* Cu1 Fe1 (space group P4/mmm, #123): EAM (force field) (remark: without LO-TO splitting) maximum zone-center phonon frequency (no LO-TO splitting) 267 cm^-1
* Co1 Ge4 Ir2 (space group C2/m, #12): DFT-PBEsol density of states within about 0.2 eV of the Fermi energy 0.393 states/eV per atom, spin polarisation near the Fermi level -10.11 %, highest spin magnetic moment among all atomic sites 0.412 μ_B
* TaW3NiSi7 (space group Pmm2): DFT-PBEsol density 9.124 g cm⁻³, avg. NN distance r_NN 2.473 Å, a-axis lattice constant 3.115 Å, b-axis length 8.711 Å, c 6.624 Å, average Ta-site bond length (8 nearest neighbors) 2.647 Å
* Al4 Co2 Mn1 (space group I4mm, #107): MACE-MPA-0 (machine-learned potential) (remark: not the ground state; doubtful: it relaxed to a cell whose proportions differ from the given one's by over 8%) formation enthalpy -0.28 eV/atom
* beta-tin Si: rev-vdW-DF2 computed energy band gap 0.00 eV [measured: Si (Fd-3m): band gap 1.11 eV (300 K)]
* hexagonal ZrO: DFT-PBEsol mean atomic volume 12.5 Å³/atom [measured: ZrO (Fm-3m): volume 12.33 Å³/atom (diffraction)]
* Au2 Ga3 Zn1 (space group Pn-3m, #224): MACE-MPA-0 (machine-learned potential) (remark: without LO-TO splitting) maximum zone-center phonon frequency (no LO-TO splitting) 168 cm^-1
* 21H-SiC (space group P3m1), -2% biaxial strain in the (0001) plane: DFT-PBEsol ΔE vs. the undeformed cell 16.07 meV per atom, mean in-plane stress σ_∥ (positive = tensile) -12.93 GPa